DFT results

v2-sregTM run on Ni5SiSe2 [I4/mmm], sheet, 1 layer finished: N(E) within ~0.2 eV of E_F = 0.581 states/eV per atom
rMS-RPBEl run on TiPdGe (11-20) [P-6m2, hexagonal], d_slab = 8.5 Å finished: N(E) within ~0.2 eV of E_F = 0.723 states/eV per atom
hybrid DFT (HSE06) run on CaZn2GaAl [I-4m2] finished: calculated bandgap = 0.00 eV
rev-vdW-DF2 run on Lu2CCl2 [C2/m] finished: average volume per atom = 20.1 Å³/atom
DFT (PBEsol) run on InGa2Te3, neutral Te vacancy (site 6 of 6) in a sheet, 36-atom cell finished: EA = 4.12 eV
DFT (PBEsol) run on BaCa2Au2 [Cmc21, orthorhombic], substitutional Sr impurity at the Ba site, 1 out of 6 finished: substitutional energy = 0.00 eV
r2SCAN+SOC run on Ta2Mo3 [I4/mmm, tetragonal] finished: N(E) within ~0.4 eV of E_F = 0.542 states/eV per atom
r2SCAN+SOC run on AgCrTe2 (11-20) [R-3m, rhombohedral], d_slab = 3.9 Å finished: maximum local spin moment = 3.487 Bohr magnetons, maximum absolute local orbital moment = 0.011 Bohr magnetons
DFT (r2SCAN) run on alpha-Ga2O3 [R-3c], Cd substituting for Ga, 1 in 28 finished: total magnetic moment per cell = 1 Bohr magnetons, maximum local spin moment = 0.114 Bohr magnetons
OFR2 run on Au5Cu2Ni2 [Imm2, orthorhombic] (remark: doubtful: it includes the strain energy of another functional's geometry) finished: formation enthalpy = 0.04 eV/atom
DFT (PBEsol) run on LiBa2AlS4 [P21/m, monoclinic] finished: formation enthalpy = -1.77 eV/atom
hybrid DFT (HSE06) run on TiV6Mo5, (010)-oriented film, roughly 13 Å in thickness, a {110} face of the cubic parent, outermost vanadium substituted with tungsten finished: calculated bandgap = 0.00 eV
PBEsol+D3(BJ) run on MgPb2S2Se [I4/mmm], Sb substituting for Se, 1 in 5 (remark: doubtful: the moment doesn't fit the electron count, so bands are partly filled on this k-mesh) finished: total magnetic moment per cell = 0.517 Bohr magnetons, maximum local spin moment = 0.070 Bohr magnetons
DFT (PBEsol) run on ZrTi2TaN4 [P2/m, monoclinic], substitutional C impurity at the N site (next to 2 Ta, 3 Ti and 1 Zr), 1 out of 16 finished: N(E) within ~0.4 eV of E_F = 0.381 states/eV per atom
hybrid DFT (HSE06) run on CaPtAs (11-20) [P-6m2, hexagonal], d_slab = 6.3 Å finished: calculated bandgap = 0.00 eV [measured: bulk CaPtAs (I41md): band gap = 0 eV (a metal, no gap)]
DFT (r2SCAN) run on CsRb3RhO4 [Cm] finished: average volume per atom = 22.2 Å³/atom
DFT (PBEsol) run on AgZn2GaO4 (100) [I-42m, tetragonal], d_slab = 12.0 Å finished: calculated bandgap = 0.51 eV
DFT-LDA run on Ni3Te2Se4 (110) [C2/m, monoclinic], d_slab = 7.2 Å finished: work function = 5.28 eV
DFT (PBEsol) run on K2HSBr [P21/m, monoclinic], neutral Ne interstitial, 40-atom supercell finished: calculated maximum bandgap in the neighbourhood of the Fermi energy = 3.429 eV, calculated energy gap between occupied and unoccupied states = 3.429 eV
DFT (PBEsol) run on TaAsTe [Immm, orthorhombic] finished: N(E) within ~0.2 eV of E_F = 0.517 states/eV per atom
hybrid DFT (HSE06) run on Hf2MoPtSi2 [Pmn21, orthorhombic] finished: N(E) within ~0.4 eV of E_F = 0.395 states/eV per atom
HISS run on IrSF [P3m1, trigonal], two-dimensional (2D) nanosheet, 1 monolayer (remark: doubtful) finished: EA = 3.52 eV
hybrid DFT (HSE06) run on RhNi4 (110) [I4/m, tetragonal], d_slab = 4.0 Å finished: calculated bandgap = 0.00 eV
DFT (PBEsol) run on YV2Al4 [I4/mmm, tetragonal], neutral vacancy on the Y sublattice, 28-atom supercell, elemental reference states finished: energy of formation = 2.59 eV